Simulation summary

NiAs-type CuSn [#194], substitutional Pt impurity at the Sn site (PtSn), 1 in 16 / PBEsol / density of states N(E) averaged over approximately E_F ± 0.4 eV: 0.352 states/eV per atom
orthorhombic MoB (molybdenum monoboride) [#62] / r2SCAN / formation energy: -0.48 eV per atom; vs experiment: MoB (I41/amd): formation enthalpy = -104 kJ/mol (at 298 K)
monoclinic Ga₂MgSe₂Te₂ [#5] / LDA / mean atomic volume: 27.4 A^3/atom
tetragonal intermetallic Ti₅Ir₃ [#123], substitutional Mg impurity at the Ti site (MgTi) (site 3 of 3), 1 in 20 / r2SCAN / substitutional energy: 1.39 eV
Sc2Ir [Fd-3m], Ru substituting for Ir, 1 in 8 / vdW-DF-cx / density of states N(E) averaged over approximately E_F ± 0.4 eV: 0.815 states/eV per atom
tetragonal intermetallic RbIn₄ [#139], neutral In vacancy (VIn) (4-fold site), 25-atom cell / r2SCAN / average outward movement of the atoms coordinating the defect site: 0.066 Å / largest host-atom relaxation distance: 0.180 Å
monoclinic Ni₄Ti₄GeSi₃ [#6], substitutional Sc impurity at the Ti site (ScTi) (next to 1 Ge, 6 Ni and 4 Si), 25% Sc / revTPSS / density of states N(E) averaged over approximately E_F ± 0.4 eV: 0.627 states/eV per atom
tetragonal intermetallic HfTiAuCu [#99], substitutional Co impurity at the Cu site (CoCu), 25% Co / TM / density of states N(E) averaged over approximately E_F ± 0.4 eV: 0.733 states/eV per atom